| crystal | space group | experiment | theory | remark | result |
|---|---|---|---|---|---|
| rhombohedral Ge4As2Te7 (0001) with a hexagonal YSi2 (11-20) overlayer | - | - | r²SCAN+rVV10 | - | shortest interatomic distance across the interface 3.11 angstrom; interface dipole -0.374 eV |
| orthorhombic BaPdS2 (010)/cubic ZnSe (110) heterojunction | - | - | r²SCAN+rVV10 with HSE06 band edges | - | valence band offset (BaPdS2 relative to ZnSe) -0.174 eV; conduction band offset (BaPdS2 relative to ZnSe) -1.31 eV |
| trigonal CaO2H2 (0001) with a cubic YZn (110) overlayer | - | - | r²SCAN+rVV10 | this method failed a lab check: work of separation | W_sep 0.974 J m-2 |
| tetragonal CuAlS2 (101)/cubic Si (110) heterojunction | - | - | r²SCAN+rVV10 with HSE06 band edges | - | valence band offset (CuAlS2 relative to Si) -0.909 eV; conduction band offset (CuAlS2 relative to Si) 1.11 eV |
| orthorhombic MoP2 (010) on top of tetragonal ZnF2 (110) | - | - | r²SCAN+rVV10 with HSE06 band edges | this method failed a lab check: a barrier's change between two metals on one substrate | Schottky barrier Φn 1.61 eV; Schottky barrier Φp 4.55 eV |
| face-centered cubic Au (100) on top of tetragonal BaWO4 (001) | - | - | r²SCAN+rVV10 with HSE06 band edges | this method failed a lab check: a barrier's change between two metals on one substrate | Schottky barrier Φn 2.54 eV; Schottky barrier Φp 3.67 eV |
| trigonal SiO2 (10-10) with a monoclinic Pb2O3 (10-2) overlayer | - | - | r²SCAN+rVV10 | - | shortest interatomic distance across the interface 1.63 angstrom; interface dipole -3.86 eV |
| orthorhombic ThSe2 (001) with a fcc Cu (111) overlayer | - | - | r²SCAN+rVV10 | this method failed a lab check: work of separation | W_sep 1.48 J m-2 |
| cubic antiperovskite Sr3BiN (100) with a cubic SrO (100) overlayer | - | - | r²SCAN+rVV10 | - | W_sep 0.803 J m-2; shortest interatomic distance across the interface 2.49 angstrom; interface dipole -0.569 eV |
| Cu with N in solid solution (750 K) | - | - | DFT-r2SCAN | - | grain boundary segregation free energy -0.586 eV; segregation energy at the most favourable site -0.872 eV; volume change per solute atom 9.88 Å3 |
| cubic SiGe (110) with an orthorhombic Sb2S3 (100) overlayer | - | - | r²SCAN+rVV10 | - | W_sep 0.983 J m-2; shortest interatomic distance across the interface 2.17 angstrom; interface dipole -0.602 eV |
| GaAs1−xSbx (x = 0.4375)/GaAs, (001) orientation, at the in-plane lattice constant of GaAs | - | - | HSE06 + SOC | - | conduction band offset (GaAs relative to GaAs0.5625Sb0.4375) -0.151 eV; valence band offset (GaAs0.5625Sb0.4375 relative to GaAs) 0.590 eV; calculated bandgap of GaAs0.5625Sb0.4375 0.866 eV; calculated bandgap of GaAs 1.30 eV |
| orthorhombic Sr3GeO (100)/cubic Ge (110) heterojunction | - | - | r²SCAN+rVV10 with HSE06 band edges | - | valence band offset (Sr3GeO relative to Ge) 0.175 eV; conduction band offset (Sr3GeO relative to Ge) 0.162 eV |
| hexagonal NbSi2 (10-11) with a ζ-Fe2N-type W2C (010) overlayer | - | - | r²SCAN+rVV10 | - | W_sep 4.34 J m-2; shortest interatomic distance across the interface 1.93 angstrom; contact potential difference Φ(W2C) − Φ(NbSi2) -0.0378 eV |
| Fm-3m HfO2(111) on I4/mmm Pr2O2Te(101) | - | - | r²SCAN+rVV10 | - | W_sep 0.458 J m-2; shortest interatomic distance across the interface 2.67 angstrom; interface dipole 0.178 eV |
| rhombohedral Bi2GeTe4 (0001) with a tetragonal Ir3Si (001) overlayer | - | - | r²SCAN+rVV10 | - | shortest interatomic distance across the interface 2.64 angstrom; interface dipole 0.848 eV |
| Mo (110)/MgF2 (101) | - | - | r²SCAN+rVV10 | this method failed a lab check: a work of adhesion's change between two substrates | W_sep 0.820 J m-2; work of adhesion (lesser of the work of separation and twice the metal surface energy) 0.822 J m-2; Young's contact angle 139 degrees |
| a-SiO2/a-HfO2 (oxide layer: 75% Ge + 25% Ce) | - | - | DFT-r2SCAN | a learned potential made the glass | threshold-voltage change (ΔVTH) -0.281 V; thickness increment Δt 2.81 angstrom; energy per cation with respect to the bulk crystalline oxide 0.413 eV |
| hexagonal NbN (10-10) with a rhombohedral B13C2 (0001) overlayer, lattice match 2 | - | - | r²SCAN+rVV10 | - | W_sep 3.09 J m-2; shortest interatomic distance across the interface 1.43 angstrom; contact potential difference Φ(B13C2) − Φ(NbN) -0.319 eV |
| WAl | P4/nmm | - | DFT-r2SCAN | - | r²SCAN work of adhesion Wad with MgO(001) 0.30 J m-2; γ_int with MgO(001) (r²SCAN) 2.10 J m-2; wetting ratio on MgO(001) (r2SCAN) 0.12 |
| AlP1−xSbx (x = 0.8125)/InP1−xSbx (x = 0.5), (001) orientation, at the in-plane lattice constant of GaSb | - | - | HSE06 + SOC | - | conduction band offset (InP0.5Sb0.5 relative to AlP0.1875Sb0.8125) -0.645 eV; valence band offset (AlP0.1875Sb0.8125 relative to InP0.5Sb0.5) -0.179 eV; calculated bandgap of AlP0.1875Sb0.8125 1.31 eV; calculated bandgap of InP0.5Sb0.5 0.483 eV |
| hexagonal GaN (0001)A with a rhombohedral Al4C3 (0001) overlayer, lattice match 2 | - | - | r²SCAN+rVV10 | - | W_sep 2.56 J m-2; shortest interatomic distance across the interface 2.04 angstrom; interface dipole -0.380 eV |
| Cu with Ca in solid solution (450 K) | - | - | DFT-r2SCAN | - | grain boundary segregation free energy -1.37 eV; segregation energy at the most favourable site -1.51 eV; volume change per solute atom 14.2 Å3 |
| bcc vanadium metal | - | volume = 13.83 Å³/atom (298 K, diffraction) | DFT-r2SCAN | - | volume per atom 13.3 A^3/atom |
| cubic CsPbBr3 (110) with a rhombohedral ZrCl2 (0001) overlayer | - | - | r²SCAN+rVV10 | - | W_sep 0.142 J m-2; shortest interatomic distance across the interface 3.43 angstrom; interface dipole -0.0388 eV |
| cubic ZrO2 (111) with a cubic TiRu (110) overlayer | - | - | r²SCAN+rVV10 | - | shortest interatomic distance across the interface 1.94 angstrom; interface dipole 0.394 eV |
| P6422 TaSi2(0001) on I4/mcm CoSn2(100) | - | - | r²SCAN+rVV10 | - | W_sep 1.89 J m-2; shortest interatomic distance across the interface 2.66 angstrom; contact potential difference Φ(TaSi2) − Φ(CoSn2) -0.191 eV |
| tetragonal CuGaS2 (110) with a face-centered cubic Rh (110) overlayer | - | - | r²SCAN+rVV10 | this method failed a lab check: work of separation | W_sep 2.61 J m-2 |
| cubic ZnS (110)/cubic Rb3AuO (110) heterojunction | - | - | r²SCAN+rVV10 with HSE06 band edges | - | valence band offset (ZnS relative to Rb3AuO) -0.985 eV; conduction band offset (ZnS relative to Rb3AuO) 1.45 eV |
| GaAs/GaAs1−xSbx (x = 0.1875), (001) orientation, at the in-plane lattice constant of AlAs0.875P0.125 | - | - | HSE06 + SOC | - | conduction band offset (GaAs0.8125Sb0.1875 relative to GaAs) -0.0104 eV; valence band offset (GaAs relative to GaAs0.8125Sb0.1875) -0.308 eV; calculated bandgap of GaAs 1.31 eV; calculated bandgap of GaAs0.8125Sb0.1875 0.996 eV |
| body-centered cubic Mo (100) on top of polar orthorhombic ZrO2 (100) | - | - | r²SCAN+rVV10 with HSE06 band edges | this method failed a lab check: a barrier's change between two metals on one substrate | Schottky barrier Φn 1.49 eV; Schottky barrier Φp 4.01 eV |
| rhombohedral ZnGeO3 (0001) with a TaN (11-20) [P-6m2] overlayer | - | - | r²SCAN+rVV10 | - | shortest interatomic distance across the interface 1.98 angstrom; interface dipole 1.29 eV |